Calculated properties

Compound; Space group; System; experiment; Functional; Remark; Result
CuCdAlTe3; Cm; -; -; r²SCAN+rVV10; -; atomic volume 29 Å3/atom
ThHg3; P63/mmc; (0001) surface; -; DFT (r2SCAN); on (0001), with the saddle 0.15 eV below the gas; activation barrier Ea for dissociative adsorption of NH3(g) calculated with the r2SCAN functional 0.00 eV
InZr4N2; Cmcm, #63; -; -; DFT (r2SCAN); -; "shear modulus 92 GPa; elastic modulus (E) 232 GPa"
GdTeI; Pmmn; -; -; DFT (r2SCAN); -; B0 14 GPa
V2Hf2C3; C2/m, #12; neutral Vac_{C}; -; r²SCAN with the RPA's correction; -; C vacancy formation energy with RPA correction 2.16 eV
SiTe; C2/m, #12; -; -; r²SCAN+rVV10; -; formation energy 0.0 eV atom⁻¹
(110) SnTa6Sb surface; Pm-3, #200; -; -; the study of adsorption in HSE06+D4 (starting from r²SCAN's structures); -; OH adsorption energy (HSE06+D4) -2.737 eV
(001) PtCuSbS2 surface; Pnma, #62; slab: large; -; the study of adsorption in HSE06 (starting from r²SCAN+rVV10's structures); -; ΔE_ads(CO) at the HSE06 level -0.65 eV
RbAuTe; Pmma; -; -; hybrid DFT (HSE06); -; "calculated direct band gap 1.60 eV; calculated band-gap energy (incl. SOC) 1.47 eV"
PbCa3Se4; Pmmm, #47; -; -; r²SCAN+rVV10; -; B0 54 GPa
CrHg8Cu8Ag8Ge7S32; I-4, #82; -; -; DFT (r2SCAN); the magnetic order is undecided; magnetization M 0.0 μB/atom
Al3Co20B6; Fm-3m, #225; -; -; DFT (r2SCAN); -; energy cost of the most favourable interchange of two atoms of different species 0.30 eV
La8Ge5Bi; I-4, #82; B_{i}; -; DFT (r2SCAN); -; "single-atom boron binding energy in the host -0.87 eV; excess volume of the cell with one added B atom over the pristine cell 7.8 Å3; net cell magnetic moment change ΔM for one added B atom 0.00 μ_B"
Ni3In; P63/mmc; -; band gap 0 eV (a metal, no gap); DFT-PBEsol; -; calculated bandgap energy 0.0 eV
Lu3Pt4; R-3; (14-50) surface; -; r²SCAN+rVV10; -; surface formation energy 1.6 J/m²
(121) Cu3Mg surface; Pmmn, #59; -; -; DFT (r2SCAN); -; surface formation energy 1.4 J/m²
rhombohedral Al4C3; R-3m; (10-10) surface; -; DFT (r2SCAN); -; surface formation energy 2.1 J/m²
(0001) ZrNa2I6 surface; R-3, #148; -; -; band alignment in G0W0 (on r²SCAN's bands); -; "E_vac − E_VBM at the G0W0 level 7.81 eV; G0W0 electron affinity 4.24 eV"
La8Ti8Sb7AsO48; P312; (0001) surface; -; DFT (r2SCAN); -; surface formation energy 1.3 J/m²
Li3Sb; Fm-3m; (111) surface; -; r²SCAN+rVV10; -; surface formation energy 0.6 J/m²
NaCl-type HgTe; -; neutral V_{Hg}; -; r²SCAN+rVV10; -; change in total cell magnetization due to one vacancy 0.00 μ_B
Sn2InTe3; P-3m1, #164; -; -; r²SCAN+rVV10; -; atomic volume 31 Å3/atom
Ca4As2S; Fd-3m, #227; -; -; r²SCAN+rVV10; -; atomic volume 31 Å3/atom
Ga8Cu3Ca3; Immm, #71; -; -; r²SCAN+rVV10; -; B0 75 GPa
(410) Rh4HoSi2 surface; Pnma, #62; -; -; DFT (r2SCAN); -; E_vac − EF 4.3 eV
(100) Ru2ScLu surface; Fm-3m, #225; -; -; DFT-PBEsol; -; surface formation energy 2.1 J/m²
ZnGaAsS; R3m; -; -; optB86b-vdW; -; "ρ 4.67 g/cc; signed distance to the hull of all other phases (positive above) 33 meV per atom"
CaSi2B2O8; P-1, #2; -; -; DFT (r2SCAN); -; calculated bandgap energy 6.7 eV
Mn24Fe5; Fmm2; (001) surface; -; DFT (r2SCAN); -; "DFT-r2SCAN adsorption energy of atomic oxygen -1.81 eV; DFT-r2SCAN adsorption energy of atomic nitrogen -1.70 eV; E_ads(N) − E_ads(O) (r2SCAN) 0.113 eV"
La4CoBr5; C2/m; -; -; DFT (r2SCAN); -; formation energy -1.6 eV atom⁻¹
ZrCl; Fm-3m, #225; -; -; DFT (r2SCAN); -; magnetization M 0.0 μB/atom
Cd3CaO4; Cmmm, #65; -; -; hybrid DFT (HSE06); -; "calculated direct band gap 1.63 eV; calculated band-gap energy (incl. SOC) 1.62 eV"